{"formula": "Tl5MnBr8", "sg": "C2", "xc": "r2SCAN+U+rVV10", "mean atomic volume [Å³ per atom]": 31.9}
{"formula": "tetragonal Fe₂MnAl", "sg": "P4mm, #99", "xc": "r²SCAN", "mean atomic volume [Å³ per atom]": 12.8}
{"formula": "monoclinic Sr₃CuZn₃", "sg": "C2/m, #12", "xc": "r²SCAN", "mean atomic volume [Å³ per atom]": 27.4}
{"formula": "triclinic Cr(SO₄)F", "sg": "P1̄, #2", "xc": "r2SCAN+U", "mean atomic volume [Å³ per atom]": 11.7}
{"formula": "monoclinic RbIBr₄", "sg": "C2/c, #15", "xc": "r2SCAN+rVV10", "mean atomic volume [Å³ per atom]": 35.4}
{"formula": "HfTi3Ru2", "sg": "P4/mmm", "xc": "r²SCAN", "mean atomic volume [Å³ per atom]": 16.0}
{"formula": "tetragonal MnCo₃", "sg": "P4/mmm, #123", "xc": "r²SCAN", "mean atomic volume [Å³ per atom]": 11.5}
{"formula": "tetragonal CaCdMnF₆", "sg": "P4₂nm, #102", "xc": "r2SCAN+U", "mean atomic volume [Å³ per atom]": 14.7}
{"formula": "Ca2NiVO6", "sg": "P21/m", "xc": "r2SCAN+U", "mean atomic volume [Å³ per atom]": 10.6}
{"formula": "monoclinic K₂Ag₂NpSe₄", "sg": "C2/m, #12", "xc": "r2SCAN+rVV10", "mean atomic volume [Å³ per atom]": 26.3}
{"formula": "CsKSn2Bi2", "sg": "P3m1", "xc": "r2SCAN+rVV10", "mean atomic volume [Å³ per atom]": 40.2}
{"formula": "orthorhombic CaAu₄In", "sg": "Cmcm, #63", "xc": "r²SCAN", "mean atomic volume [Å³ per atom]": 20.9}
{"formula": "Ba3Sc2O5Te", "sg": "P4/mmm", "xc": "r²SCAN", "mean atomic volume [Å³ per atom]": 19.1}
{"formula": "Ti3NbZn8", "sg": "P3m1", "xc": "r²SCAN", "mean atomic volume [Å³ per atom]": 14.8}
{"formula": "orthorhombic La₇Zn₃N₂", "sg": "Cmmm, #65", "xc": "r²SCAN", "mean atomic volume [Å³ per atom]": 26.0}
{"formula": "tetragonal Ti₂Ga₃", "sg": "P4/m, #83", "xc": "r²SCAN", "mean atomic volume [Å³ per atom]": 15.5, "experiment": "volume 15.84 Å³/atom (diffraction)"}
{"formula": "rhombohedral FrAmCl₆", "sg": "R3̄m, #166", "xc": "r2SCAN+rVV10", "mean atomic volume [Å³ per atom]": 32.1}
{"formula": "monoclinic Rb₃Nd₂TbO₆", "sg": "C2/m, #12", "xc": "r²SCAN", "mean atomic volume [Å³ per atom]": 18.4}
{"formula": "Ti3GeCN", "sg": "P-3m1", "xc": "r²SCAN", "mean atomic volume [Å³ per atom]": 11.9}
{"formula": "orthorhombic CaZnIn₂", "sg": "Cmcm, #63", "xc": "r²SCAN", "mean atomic volume [Å³ per atom]": 23.6}
{"formula": "rhombohedral CoNi₂IrAl₄", "sg": "R3̄m, #166", "xc": "r²SCAN", "mean atomic volume [Å³ per atom]": 12.3}
{"formula": "tetragonal Zr₂V₂Rh", "sg": "I4/mmm, #139", "xc": "r²SCAN", "mean atomic volume [Å³ per atom]": 17.3}
{"formula": "orthorhombic BaGeS₂", "sg": "Pmc2₁, #26", "xc": "r2SCAN+rVV10", "mean atomic volume [Å³ per atom]": 26.0}
{"formula": "triclinic Ca₃LaMn₂Ir₂O₁₂", "sg": "P1, #1", "xc": "r2SCAN+U", "mean atomic volume [Å³ per atom]": 11.7}